At the DFT-PBE level, monoclinic GaInO₃ (C2/m) (at a pressure of 2.5 GPa) shows a volume of 12.6 Å³ per atom. In the lab, GaInO3 (P63/mmc) at ambient pressure shows a volume of 11.42 Å³/atom (diffraction). According to SevenNet-l3i5 (machine-learned potential), Pb2ZrHfO6 (R3m) has an elastic Debye temperature of 332.8 K. At the DFT-PBEsol level, CdGe₂HgSr₄ (R-3m) (at a pressure of 4 GPa) shows a lattice constant a of 5.299 Å, a lattice constant c of 25.98 Å, a density of 6.377 g/cm³, a mean distance to the nearest neighbour of 3.235 Å, a shortest distance from Hg to its first shell of neighbours of 3.229 Å and a longest distance from Hg to its first shell of neighbours of 3.239 Å. According to SevenNet-0 (machine-learned potential), O₄Sc₂Zn (Fd-3m) has a lowest optical phonon at the zone centre (negative if imaginary) of 113.2 cm⁻¹. According to rev-vdW-DF2, Cu3In4Sn (P4mm) (remark: doubtful: it includes the strain energy of another functional's geometry) has an energy of formation of 0.15 eV per atom. At the DFT-PBEsol level, NiRh₂Ru (P3m1) shows a lowest optical phonon at the zone centre (negative if imaginary) of 102.8 cm⁻¹. At the DFT-PBE level, a sheet of GeSe shows a mean in-plane Young's modulus of the sheet of 32.49 N/m. At the DFT-PBEsol level, La2TiBiO6 (R3) shows an energy of formation of -2.77 eV per atom. According to HSE06@PBE, GeN₄Si₂ (R3m) (at a pressure of 7.5 GPa) has a calculated smallest direct gap of 4.171 eV. At the WC level, Bi₂GaIn (P-4m2) (remark: doubtful) shows a density of states within about 0.2 eV of the Fermi level of 0.119 states/eV per atom. At the PW91 level, CCrPTi (Pm) shows a volume of 11.7 Å³ per atom. At the PET-OMat-S (machine-learned potential) level, InLi₂Pb (Fm-3m) shows a bulk modulus of 29 GPa. At the PBEsol+U level, O₅SbTa (P2/m) shows a volume of 12.5 Å³ per atom. According to DFT-PBEsol, α-Sn (Fd-3m) has a density of states within about 0.2 eV of the Fermi level of 0.072 states/eV per atom, a shear modulus (Hill average) of 21.11 GPa, a Young's modulus (Hill average) of 54.21 GPa, an elastic constant C11 of 61.85 GPa, an elastic constant C12 of 31.84 GPa and an elastic constant C44 of 26.53 GPa. Experiment gives Sn (Fd-3m) a C11 of 69 GPa (semiconducting form), a C12 of 29.3 GPa (gray tin, 300 K) and a C44 of 36.2 GPa (inelastic neutron scattering). Experiment gives Sn (I41/amd) a shear modulus of 21 GPa and a Young's modulus of 45 GPa (293 K). At the SevenNet-0 (machine-learned potential) level, NbO₅Ta (Pmc2₁) ((010) plane strained biaxially by +1.5%) shows an energy relative to the unstrained cell of 1.311 meV/atom and a mean in-plane stress, positive in tension of 0.734 GPa. At the PET-OMAD-S (machine-learned potential) level, As₃Ga₂In₄N₃ (Cm) shows a bulk modulus of 84 GPa. At the PBE+D3(BJ) level, GaInSSe (P3m1) shows a lattice constant a of 3.811 Å, a lattice constant c of 15.99 Å, a density of 4.880 g/cm³ and a mean distance to the nearest neighbour of 2.510 Å. At the DFT-PBEsol level, AlIn₂N₄Sc (C2/m) shows a volume of 11.2 Å³ per atom. According to DFT-PBE, AsCl₆Cs₂Cu (Fm-3m) has a calculated smallest direct gap of 1.418 eV. At the GFN1-xTB (tight binding) level, Al₂AsP (P3m1) (remark: without LO-TO splitting) shows a top optical phonon of 388 cm⁻¹. At the PBE0 level, rutile tin dioxide (P4₂/mnm) (+3% biaxial (001) strain at constant perpendicular cell length) shows a calculated band gap of 2.56 eV. Measurements on unstrained SnO2 (P42/mnm) find a band gap of 3.54 eV. According to PBE+U, ilmenite-type MnO₃Zn has a volume of 10.3 Å³ per atom. At the MACE-MPA-0 (machine-learned potential) level, O₉Pb₃SnTi₂ (Cm) shows a volume of 13.6 Å³ per atom. At the DFT-PBE level, a sheet of SnPtS3Se (+1.5% uniaxial strain along a shortest lattice vector) shows an energy relative to the unstrained cell of 1.886 meV/atom and a uniaxial stress, positive in tension of 1.059 N/m. At the DFT-PBEsol level, GeSiO4 (P21) (-3% uniaxial strain along [100]) shows a mean electron mass of 0.56 electron masses. According to DFT-r2SCAN, Hg₅S₄Se (Cm) (remark: doubtful) has an energy of formation of -0.20 eV per atom. At the TPSS level, rock-salt hafnium nitride (lattice fixed to that of ScN) shows a density of states within about 0.2 eV of the Fermi level of 0.304 states/eV per atom and a mean Fermi velocity of 10.86 10⁵ m/s. According to GLLB-SC, Al₂CaO₆Zr (R32) has a mean electron mass of 1.89 electron masses. At the DFT-PBE level, In₃O₆Sc (P-3m1) shows a bulk modulus of 146 GPa. At the DFT-PBEsol level, BaCaO₆Ti₂ (P4/mmm) ((001) plane strained biaxially by -0.75%) (remark: doubtful) shows a hole mass (harmonic mean over directions) of 1.129 m_e. According to DFT-PBEsol, PtPd3Si4 (R3) has a calculated band gap of 0.00 eV. At the PET-OMat-S (machine-learned potential) level, rock-salt zirconium nitride (remark: without LO-TO splitting) shows a top optical phonon of 462 cm⁻¹.